Simulation summary

* MoNbSe₄, nanosheet, -1.6% biaxial strain in its plane: r2SCAN meta-GGA electron work function 5.6 eV
* Ba₂CaReS₆ (I4/m), -3% uniaxial strain along [001], other dimensions held: DFT (PBEsol) density of electronic states g(E) within roughly 0.2 eV on either side of the Fermi level 0.467 states/eV per atom, strain energy Es 8.357 meV per atom, uniaxial normal stress (compression negative) -3.728 GPa
* Cu₂InO₄Sc (C2/m), -1.5% biaxial strain in the (010) plane: DFT (PBEsol) atomic volume 13 Å³ per atom
* zirconium nitride (ZrN) (P6₃/mmc): DFT-LDA density of electronic states g(E) within roughly 0.2 eV on either side of the Fermi level 0.373 states/eV per atom
* Mo₄SeTe₇ (Pm), -2.4% biaxial strain in the (001) plane: vdW-DF-C09 (remark: doubtful) harmonic average of the effective mass of holes over crystal directions 0.841 m_e
* Bi₄O₃Se₃ (C2): r2SCAN+D3(BJ)-ATM harmonic average of the effective mass of holes over crystal directions 0.657 m_e
* Tl2SbBr (P-6m2): DFT-LDA (remark: without LO-TO splitting) maximum zone-center phonon frequency (no LO-TO splitting) 154 1/cm
* GeRu₂SiY₂ (Pmn2₁): PET-OMat-S (machine-learned potential) atomic volume 18 Å³ per atom
* AsNbP₃W (Cm), at 16 GPa: DFT (PBEsol) a-axis lattice constant 8.618 Å, b-axis lattice constant 3.106 Å, c 7.388 Å, volumetric mass density 8.569 g/cc, nearest-neighbor distance averaged over all atoms 2.379 Å, min. W–1NN distance 2.423 Å
* zirconium germanate (ZrGeO₄) (P2₁/c): rigid-ion Morse (force field) bulk modulus 264 GPa; vs observed: ZrGeO4 (I41/a): bulk modulus 238 GPa (high-pressure angle-dispersive powder X-ray diffraction)
* wurtzite cadmium sulfide (P6₃mc): PBE+D4 atomic volume 25 Å³ per atom; vs observed: volume 25.12 Å³/atom (diffraction)
* NiCu4Al2 (R3m), +1.5% biaxial strain in the (0001) plane: PET-OMat-S (machine-learned potential) atomic volume 13 Å³ per atom
* MoWO5 (Pmc21): PET-OMat-S (machine-learned potential) (remark: doubtful: it relaxed to a cell whose proportions differ from the given one's by over 8%) atomic volume 17 Å³ per atom
* Pb3S2Se (P-3m1): MACE-MPA-0 (machine-learned potential) Voigt–Reuss–Hill shear modulus 23.51 GPa, aggregate Young's modulus Y (VRH) 60.52 GPa, C11 76.81 GPa, C12 27.73 GPa, C13 37.38 GPa, C33 68.31 GPa
* Ge₃Se₄Sn (Cm): DFT (PBEsol) a-axis lattice constant 11.38 Å, b-axis lattice constant 7.990 Å, c 4.038 Å, volumetric mass density 5.904 g/cc, nearest-neighbor distance averaged over all atoms 2.698 Å, lattice parameter β (conventional cell) 91.07 °
* CdMnSe₂ (R3̄m), +2.4% biaxial strain in the (0001) plane: MACE-MPA-0 (machine-learned potential) atomic volume 23 Å³ per atom